Computed values

Al7Ni3Pt2Co2 in P4/mmm, (001) in-plane biaxial strain of -1%; SevenNet-0 (machine-learned potential); cell volume per atom 12.7 Å^3/atom
mu-phase Fe6Ta7; PBEsol; cell volume per atom 14.1 Å^3/atom
SiGe in P63mc; r²SCAN; cell volume per atom 21.3 Å^3/atom
Ca2Sn2SeS3 in I4/mmm; r²SCAN; cell volume per atom 24.7 Å^3/atom
molybdenum(IV) sulfide in R-3m; GFN1-xTB (tight binding) (remark: doubtful: it relaxed to a cell whose proportions differ from the given one's by over 8%); cell volume per atom 18.9 Å^3/atom [experimental value: MoS2 (R3m): volume = 17.61 Å³/atom (diffraction)]
In4PSb3 in R3m; r²SCAN; cell volume per atom 32.8 Å^3/atom
BaZrF6 in Fm-3m, -1.5% biaxial strain in the (110) plane; HSE06; cell volume per atom 24.1 Å^3/atom [experimental value: unstrained BaZrF6 (Cmme): volume = 15.02 Å³/atom (293 K, diffraction)]
Pt5Au in P4/mmm; r²SCAN; cell volume per atom 15.6 Å^3/atom
VCu2NaS4 in P-42m, uniaxially strained by +2.4% along [110]; r²SCAN; cell volume per atom 24.9 Å^3/atom
PdHf in P4/nmm; HSE06; cell volume per atom 18.3 Å^3/atom
C3Si in Pmma; PBEsol; cell volume per atom 8.0 Å^3/atom
MoH3F3 in R3m, pressure: 4 GPa; r²SCAN+D3(BJ); cell volume per atom 7.9 Å^3/atom
In3GaN3As in P3m1; PBEsol; cell volume per atom 16.9 Å^3/atom
MgTa2S4 in Imm2, at 4 GPa; PET-MAD-S 1.6 (machine-learned potential); cell volume per atom 17.7 Å^3/atom
carbon dioxide in R-3m, pressure: 0.5 GPa; LDA; cell volume per atom 11.5 Å^3/atom [experimental value: CO2 (Pa-3) at ambient pressure: volume = 14.82 Å³/atom (150 K, diffraction)]
TlFeRuTa in F-43m; N12; cell volume per atom 15.3 Å^3/atom